Sn$_{2}$S$_{2}$SeTe (P1, no. 1), neutral missing Te atom (site 1 of 2), 24-atom cell, from the pure elements; r²SCAN+D3(BJ) (remark: doubtful: it includes the strain energy of another functional's geometry); energy of formation: 0.95 eV
hexagonal Na$_{3}$Bi (P6$_{3}$/mmc, no. 194), neutral native Bi interstitial, 24-atom cell, Bi-rich; DFT-PBEsol (remark: doubtful: the cell, or its vacuum, may be too small for this result); energy of formation: 0.73 eV
InGa$_{2}$Al$_{2}$As$_{5}$(11$\bar{2}$0) surface (R3m, no. 160), 8.1 Å film; revPBE; electron affinity χ: 3.78 eV
FeB-type TiSi (Pnma), (100) surface, 12.9 Å film; DFT-PBE (remark: doubtful: it includes the strain energy of another functional's geometry); γ$_{surf}$: 2.39 J m⁻²
ordered Mg$_{0.6}$Zn$_{0.4}$O (Immm, no. 71), As replacing O (site 1 of 3), 20% As; DFT-PBEsol (remark: doubtful); total magnetic moment per cell: 0.111 Bohr magnetons; maximum atom-resolved spin moment: 0.054 Bohr magnetons
LaTeF(100) surface (P4/nmm, no. 129), 8.5 Å film; DFT-PBEsol; γ$_{surf}$: 0.64 J m⁻²
zinc-blende AlP(110) surface (F$\bar{4}$3m, no. 216), 15.5 Å film; revPBE+D3(BJ); calculated electronic band gap: 1.28 eV; vs observed: bulk AlP (F-43m): band gap 2.5 eV (4 K, excitonic edge of the indirect gap)
SnGeSi (P3m1, no. 156), neutral missing Si atom (next to 3 Ge and 1 Sn), 24-atom cell; DFT-PBE; near-Fermi-level density of states (DOS, window half-width ≈ 0.4 eV): 0.162 states/eV per atom